Simulation summary

## AlB2-type titanium diboride (P6/mmm, hexagonal), neutral Ti vacancy (V_Ti), supercell of 24 atoms
PBE results
density of states within about 0.4 eV of the Fermi level: 0.198 states/eV per atom

## α-tin monoxide (P4/nmm, tetragonal), N on the O site (N_O), with 25% nitrogen
rev-vdW-DF2 results
density of states within about 0.4 eV of the Fermi level: 0.212 states/eV per atom

## B11 TiAg (P4/nmm)
LDA results
density of states within about 0.4 eV of the Fermi level: 0.597 states/eV per atom

## ordered WGe0.75Si1.25 (Pm, monoclinic), neutral Si-on-W antisite defect (Si_W) (site 1 of 4), supercell of 24 atoms
PBEsol results
density of states within about 0.4 eV of the Fermi level: 0.297 states/eV per atom

## TiOHCl (Pmm2, orthorhombic), Te on the Cl site (Te_Cl), with 12.5% tellurium
PBEsol results
density of states within about 0.4 eV of the Fermi level: 0.472 states/eV per atom
spin polarisation near the Fermi level: 12.90 %
net spin moment of the cell: 7.315 μB
largest spin moment on one atom: 0.945 μB

## Ru4NbTaTi2 (P4/mmm, tetragonal), neutral Ru-on-Ti antisite defect (Ru_Ti) (site 2 of 2), supercell of 32 atoms
r2SCAN results
density of states within about 0.4 eV of the Fermi level: 0.649 states/eV per atom

## Os2Hf Laves phase, Ti on the Hf site (Ti_Hf), site fraction 1/12
PBE results
density of states within about 0.4 eV of the Fermi level: 0.909 states/eV per atom

## MoTiPdS6 (Cm, monoclinic), Sb on the S site (Sb_S) (site 4 of 6), site fraction 1/18
rev-vdW-DF2 results
density of states within about 0.4 eV of the Fermi level: 0.304 states/eV per atom

## Zr5C2N3 (R-3m, rhombohedral), Hf on the Zr site (Hf_Zr) (next to 6 N), with 6.67% hafnium
PBEsol results
density of states within about 0.4 eV of the Fermi level: 0.243 states/eV per atom

## LiSr2Ge3 (Pnnm), neutral Ge vacancy (4-fold site), 48-atom cell
PBEsol results
density of states within about 0.4 eV of the Fermi level: 0.288 states/eV per atom

## WGeSi (I4mm, tetragonal), Sn on the Ge site (Sn_Ge), site fraction 1/9
rev-vdW-DF2 results
density of states within about 0.4 eV of the Fermi level: 0.219 states/eV per atom

## HgNaH3 (Pm-3m, cubic)
PBE results
density of states within about 0.4 eV of the Fermi level: 0.113 states/eV per atom

## Ta3WMo3 (R3m), Ti substituting for Ta (site 3 of 3), under -2.25% of biaxial strain in the (0001) plane, 1 in 12
rev-vdW-DF2 results
density of states within about 0.4 eV of the Fermi level: 0.520 states/eV per atom

## Cu2Sb-type manganese aluminum germanide (P4/nmm, tetragonal)
PBE results
density of states within about 0.4 eV of the Fermi level: 0.492 states/eV per atom
spin polarisation near the Fermi level: -31.41 %
largest spin moment on one atom: 1.806 μB
observed: ordered moment 1.4 μB (powder, for Mn, neutron diffraction)

## Sn6V5NbY (Cmm2, orthorhombic)
PBE results
density of states within about 0.4 eV of the Fermi level: 0.662 states/eV per atom
energy of mixing from YNb6Sn6 and YV6Sn6 in the P6/mmm structure: 8.698 meV/atom

## MoSi4C5 (P3m1)
PBEsol results
remark: doubtful: the average over energy may be far from the value at the Fermi level itself, and can even change the other way
density of states within about 0.4 eV of the Fermi level: 0.236 states/eV per atom

## ordered TiSi0.5Ge0.5 (P-6m2, hexagonal), neutral Ti vacancy (V_Ti), supercell of 36 atoms
PBEsol results
density of states within about 0.4 eV of the Fermi level: 0.613 states/eV per atom

## HgY (Pm-3m, cubic), neutral Y vacancy (V_Y), supercell of 32 atoms
PBEsol results
density of states within about 0.4 eV of the Fermi level: 0.909 states/eV per atom

## TaTi2Se6, P substituting for Se (next to 3 Ti) in a sheet, 16.7% P
r²SCAN+SOC results
density of states within about 0.4 eV of the Fermi level: 0.203 states/eV per atom

## Ni3PtGe2Si2 (Amm2, orthorhombic), Co on the Ni site (Co_Ni) (10-fold site), site fraction 1/12
PBE results
density of states within about 0.4 eV of the Fermi level: 0.264 states/eV per atom

## NbSSe (P-6m2, hexagonal), Ta on the Nb site (Ta_Nb) (next to 6 S), site fraction 1/8
r2SCAN results
remark: doubtful
density of states within about 0.4 eV of the Fermi level: 0.649 states/eV per atom

## NiCoIrSi6 (Imm2, orthorhombic)
PBEsol results
density of states within about 0.4 eV of the Fermi level: 0.254 states/eV per atom

## Sn2CdAu (P-3m1, trigonal), neutral H interstitial (H_i), supercell of 36 atoms
PBEsol results
remark: doubtful: the k-mesh, or the interpolation on it, may be too coarse
density of states within about 0.4 eV of the Fermi level: 0.354 states/eV per atom

## CuBr2 (copper(II) bromide), neutral Br vacancy (V_Br) in a sheet, supercell of 36 atoms
r2SCAN results
remark: doubtful: the cells may be in different spin or electronic states, so their differences needn't come from the stated change
density of states within about 0.4 eV of the Fermi level: 0.735 states/eV per atom